Hf2WTaO8 (space group Cmmm) / PET-OMat-S (machine-learned potential) / G$_{VRH}$: 87.82 GPa / isotropic Young's modulus in the Voigt–Reuss–Hill (VRH) scheme: 231.6 GPa / ν (Hill average): 0.319 / polycrystalline P-wave velocity: 5.963 km s⁻¹ / polycrystalline transverse sound velocity: 3.076 km s⁻¹ / Debye temperature Θ$_{D}$ from the average sound velocity: 439.9 K
lithium lanthanum magnesium phosphide (LiLaMgP$_{2}$) (space group No. 47) / SevenNet-0 (machine-learned potential) (remark: doubtful: it relaxed to a cell whose proportions differ from the given one's by over 8%) / G$_{VRH}$: 26.51 GPa / isotropic Young's modulus in the Voigt–Reuss–Hill (VRH) scheme: 69.31 GPa
sodium silver iodide (Na$_{2}$AgI$_{3}$) (space group No. 164) / MACE-MPA-0 (machine-learned potential) / G$_{VRH}$: 7.63 GPa / isotropic Young's modulus in the Voigt–Reuss–Hill (VRH) scheme: 20.26 GPa / elastic constant C$_{11}$: 29.75 GPa / elastic constant C$_{12}$: 16.63 GPa / elastic constant C$_{13}$: 13.96 GPa / elastic constant C$_{33}$: 28.03 GPa
InAl$_{2}$AsBi$_{2}$ (space group No. 8) / PET-MAD-S 1.6 (machine-learned potential) / G$_{VRH}$: 26.05 GPa / isotropic Young's modulus in the Voigt–Reuss–Hill (VRH) scheme: 66.11 GPa / ν (Hill average): 0.269 / polycrystalline P-wave velocity: 3.710 km s⁻¹ / polycrystalline transverse sound velocity: 2.087 km s⁻¹ / Debye temperature Θ$_{D}$ from the average sound velocity: 221.0 K
Hf$_{2}$SnSiO$_{8}$ (space group No. 119) / SevenNet-l3i5+D3(BJ) (machine-learned potential) / G$_{VRH}$: 68.80 GPa / isotropic Young's modulus in the Voigt–Reuss–Hill (VRH) scheme: 185.4 GPa / elastic constant C$_{11}$: 345.8 GPa / elastic constant C$_{12}$: 91.43 GPa / elastic constant C$_{13}$: 133.7 GPa / elastic constant C$_{33}$: 431.7 GPa
zinc zirconium titanium oxide (Zn$_{2}$ZrTiO$_{6}$) (space group No. 146) / rigid-ion Morse (force field) / G$_{VRH}$: 60.58 GPa / isotropic Young's modulus in the Voigt–Reuss–Hill (VRH) scheme: 160.6 GPa / elastic constant C$_{11}$: 306.6 GPa / elastic constant C$_{12}$: 124.4 GPa / elastic constant C$_{13}$: 77.45 GPa / elastic constant C$_{33}$: 231.3 GPa
lead tin oxide (PbSnO$_{2}$) (space group No. 99) / LDA / G$_{VRH}$: 23.22 GPa / isotropic Young's modulus in the Voigt–Reuss–Hill (VRH) scheme: 59.50 GPa / elastic constant C$_{11}$: 97.33 GPa / elastic constant C$_{12}$: 84.49 GPa / elastic constant C$_{13}$: 25.43 GPa
copper indium aluminum oxide (Cu$_{3}$In$_{2}$AlO$_{6}$) (space group No. 12) / PBEsol / G$_{VRH}$: 46.73 GPa / isotropic Young's modulus in the Voigt–Reuss–Hill (VRH) scheme: 126.7 GPa / ν (Hill average): 0.356 / polycrystalline P-wave velocity: 5.863 km s⁻¹ / polycrystalline transverse sound velocity: 2.776 km s⁻¹
scandium yttrium nitride (Sc$_{2}$YN$_{3}$) (space group No. 164) / PET-OMAD-S (machine-learned potential) / G$_{VRH}$: 146.3 GPa / isotropic Young's modulus in the Voigt–Reuss–Hill (VRH) scheme: 348.1 GPa / elastic constant C$_{11}$: 379.1 GPa / elastic constant C$_{12}$: 94.48 GPa / elastic constant C$_{13}$: 87.12 GPa / elastic constant C$_{33}$: 388.6 GPa
TaNb2P3 (space group I4/mmm) / SevenNet-l3i5 (machine-learned potential) (remark: doubtful: it relaxed to a cell whose proportions differ from the given one's by over 8%) / G$_{VRH}$: 44.63 GPa / isotropic Young's modulus in the Voigt–Reuss–Hill (VRH) scheme: 121.0 GPa / elastic constant C$_{11}$: 225.9 GPa / elastic constant C$_{12}$: 167.0 GPa / elastic constant C$_{13}$: 113.5 GPa / elastic constant C$_{33}$: 128.0 GPa
intermetallic Hf$_{2}$VNi (space group No. 123) / MACE-MPA-0 (machine-learned potential) / G$_{VRH}$: 49.02 GPa / isotropic Young's modulus in the Voigt–Reuss–Hill (VRH) scheme: 128.8 GPa / elastic constant C$_{11}$: 190.7 GPa / elastic constant C$_{12}$: 83.68 GPa / elastic constant C$_{13}$: 78.45 GPa / elastic constant C$_{33}$: 176.8 GPa
Ga4As3Sb (space group Amm2) / GFN1-xTB (tight binding) / G$_{VRH}$: 26.44 GPa / isotropic Young's modulus in the Voigt–Reuss–Hill (VRH) scheme: 68.50 GPa / ν (Hill average): 0.296 / H$_{V}$ (empirical estimate): 3.992 GPa / polycrystalline P-wave velocity: 4.216 km s⁻¹ / polycrystalline transverse sound velocity: 2.272 km s⁻¹
intermetallic Li$_{2}$CdPb (space group No. 225) / PET-OMat-S (machine-learned potential) / G$_{VRH}$: 12.64 GPa / isotropic Young's modulus in the Voigt–Reuss–Hill (VRH) scheme: 33.48 GPa / elastic constant C$_{11}$: 36.70 GPa / elastic constant C$_{12}$: 29.36 GPa / elastic constant C$_{44}$: 26.97 GPa / ν (Hill average): 0.325
Zr$_{3}$CN$_{2}$ (space group No. 12), ordering with C2/m symmetry, 44% of pairs unlike / SevenNet-l3i5 (machine-learned potential) / G$_{VRH}$: 125.9 GPa / isotropic Young's modulus in the Voigt–Reuss–Hill (VRH) scheme: 320.2 GPa / ν (Hill average): 0.271 / polycrystalline P-wave velocity: 7.630 km s⁻¹ / polycrystalline transverse sound velocity: 4.274 km s⁻¹ / Debye temperature Θ$_{D}$ from the average sound velocity: 608.8 K
Au (space group Fm-3m) / CHGNet 0.3.0 (machine-learned potential) / G$_{VRH}$: 7.72 GPa / isotropic Young's modulus in the Voigt–Reuss–Hill (VRH) scheme: 22.63 GPa / elastic constant C$_{11}$: 115.3 GPa / elastic constant C$_{12}$: 103.4 GPa / elastic constant C$_{44}$: 9.19 GPa / ν (Hill average): 0.465; vs measured: shear modulus 28.5 GPa (polycrystal, hard drawn), Young's modulus 82.7 GPa (298 K), C11 186 GPa (single crystal, 298 K, adiabatic), C12 161 GPa, C44 42 GPa (fcc, 298 K), Poisson's ratio 0.42
Zr$_{3}$C$_{2}$N (space group No. 193) / PET-OMat-S (machine-learned potential) / G$_{VRH}$: 148.5 GPa / isotropic Young's modulus in the Voigt–Reuss–Hill (VRH) scheme: 365.3 GPa / total energy with respect to the P6322-ordered phase: -29.36 meV atom⁻¹